Simulation summary

HSE06 hybrid DFT predicts that HfPtSn [F-43m] has a computed band gap of 1.22 eV. r2SCAN meta-GGA gives Ca2IrH6 [Fm-3m] an energy of formation of -0.67 eV per atom. GW (G0W0@r2SCAN) gives RbNaNb$_{2}$O$_{6}$ [Pm] a computed band gap of 3.74 eV. r2SCAN+rVV10 predicts that Hg$_{3}$ZrSe$_{2}$Br$_{6}$ [C2/c] has a computed band gap of 2.44 eV. HSE06 hybrid DFT gives CsLaS$_{2}$ [R-3m] a computed band gap of 3.32 eV. r2SCAN+rVV10 gives Pb$_{2}$Bi$_{2}$HgTe$_{5}$ [P-3m1] a volume of 34.8 Å³ per atom. an independent-particle absorption spectrum (r2SCAN+rVV10, shifted to HSE06's gap) gives ZnP$_{2}$S$_{3}$ [P-1] a birefringence at 589 nm of 0.434, a refractive index at 589 nm of 2.62 and a computed height of the onset of absorption above the band gap of 0.07 eV. r2SCAN+rVV10 gives rock-salt lanthanum bismuthide a net moment of 0.00 μB per atom. Experiment gives MgB2 (P6/mmm) a plasma energy of 6.3 eV (in the basal plane, 295 K, ellipsometry and reflectivity). DFT (PBEsol) gives hexagonal magnesium diboride a phonon-limited resistivity at 300 K along the best direction of 5.56 μΩ cm, a ratio of the highest to the lowest resistivity by direction of 1.06, a phonon-limited resistivity at 77 K by Ziman's formula of 0.08 μΩ cm, a rise of the phonon-limited resistivity with temperature at 300 K of 0.64 % per K, a Drude lifetime of the electrons at 300 K of 16.7 fs and a plasma energy in PBEsol of 7.12 eV. r2SCAN meta-GGA predicts that CsVWO$_{6}$ [Fddd] has a computed band gap of 3.24 eV. r2SCAN+rVV10 predicts that CsZn2Sb2 [I4/mmm] has a density of 5.68 g/cm³, an energy above competing phases of -16 meV/atom, a cohesive energy of 2.30 eV/atom and a states at Fermi level of 0.21 per eV per atom. r2SCAN meta-GGA gives ZrPdSb [P63mc] an energy of formation of -0.77 eV per atom. the learned potential PET-MAD, at its own relaxed structure and not DFT's predicts that Ca$_{3}$RuIr$_{2}$Sn$_{3}$ [P-62m] has a volume in a learned potential, at its own relaxed structure of 21.43 Å³ per atom, a formation energy in a learned potential, at its own relaxed structures of -0.525 eV per atom and an energy above rivals in a learned potential, at its own relaxed structures of 88 meV per atom. r2SCAN+rVV10 predicts that Pb2P2Se6 [R-3] has a volume of 27.8 Å³ per atom. r2SCAN meta-GGA predicts that gallium monofluoride [P4/nmm] has a net moment of 0.00 μB per atom. r2SCAN+rVV10 gives Rb2AgNbTe4 [Fddd] (remark: without LO-TO splitting) a top optical phonon of 264 cm⁻¹. r2SCAN+rVV10 gives Ba$_{4}$HgSn$_{6}$ [P-6m2] a net moment of 0.00 μB per atom. DFT (PBE) gives Hf4N5 [C2/m] an energy of formation of -1.63 eV per atom. DD-r2SCANH with spin-orbit coupling gives LiYS2 [P3m1] a computed band gap of 4.31 eV. r2SCAN meta-GGA gives ZrTi$_{2}$Ta [C2/m] a volume of 18.9 Å³ per atom. r2SCAN+rVV10 predicts that Tl$_{2}$BaTe$_{4}$ [I422] has a density of 6.66 g/cm³, an energy above competing phases of 78 meV/atom and a cohesive energy of 3.12 eV/atom. PBEsol, from the optical spectrum gives Li$_{3}$Sn$_{2}$ [I4/mmm] (wavelength: 800, thickness: 10) a plasma energy of the free electrons of 7.26 eV. BEEF-vdW against the same mixture predicts that Zr$_{4}$CoP [P4/mcc] (compare: mixture) has an energy in BEEF-vdW above the mixture of its competing phases of 65 meV per atom. r2SCAN meta-GGA gives Mg$_{5}$InGa [C2/m] a share of sunlight that a flat surface absorbs of 26 %, a plasmonic quality −ε1/ε2 at 250 nm of 3.37, a reflectance at 250 nm of 82 %, a transmittance of daylight through a film 10 nm thick of 12 %, a contrast of the reflectance between polarisations at 250 nm of 1 points and a ratio of the second-greatest to the greatest of the three principal plasma energies of 0.91.